PET-OMat-S (machine-learned potential) predicts that AlCTi2 MAX phase [P63/mmc] (at 12 GPa) has a mean atomic volume of 13 Å³ per atom.
DFT (PBEsol) gives monoclinic Ni2Pd [C2/c] (ε_biax = -0.8% in the (010) plane) a mean atomic volume of 12 Å³ per atom.
DFT (PBE) predicts that Al3As2Sb [I-4m2] (+1% biaxial strain in the (001) plane) has an a of 4.214 angstrom, a unit-cell edge length c of 17.48 angstrom, a calculated density of 3.773 g/cm³, a mean nearest-neighbour distance of 2.540 angstrom, a shortest Sb nearest-neighbour distance of 2.652 angstrom and a d_max from Sb to its first coordination shell of 2.652 angstrom.
DFT (LDA) predicts that tetragonal CuGe2O6Sn3 [P4mm] has a maximum local spin moment of 0.000 Bohr magnetons.
PET-MAD-S 1.6 (machine-learned potential) predicts that trigonal CN2Ti2V [P-3m1] (+1.6% uniaxial strain parallel to [0001]) has an elastic strain energy of 2.558 meV atom⁻¹ and a σ (uniaxial, tension positive) of 5.454 GPa.
DFT (r2SCAN) gives tetragonal CrN2Nb [P4/mmm] (-3% uniaxial strain parallel to [100]) a theoretical VBM–CBM gap of 0.0 eV.
PW91 gives NiCu [Pmmn] a mean density of states in a window of roughly ±0.2 eV centred on EF of 0.958 states/eV per atom and a mean magnitude of the group velocity on the Fermi surface of 2.308 10⁵ m/s.
DFT (PBE) gives MnN [P63/mmc] (remark: not the ground state) a mean density of states in a window of roughly ±0.2 eV centred on EF of 0.766 states/eV per atom, a mean magnitude of the group velocity on the Fermi surface of 2.357 10⁵ m/s, a spin polarization P close to the Fermi level of -16.61 %, a maximum local spin moment of 2.105 Bohr magnetons and a ΔE relative to the WZ phase of -20.58 meV atom⁻¹. As measured, MnN (theta-MnN, tetragonally distorted NaCl type, I4/mmm) has an ordered moment of 3.3 μB (for Mn, 300 K, neutron powder diffraction).